Computed values

Compound & Space group & Theory & Magnetic moment [μ_B/atom] & measured \\
\hline
Co₂MnSn & Fm3̄m & r²SCAN & 1.30 & saturation moment per atom = 1.27 μB (saturation magnetisation) \\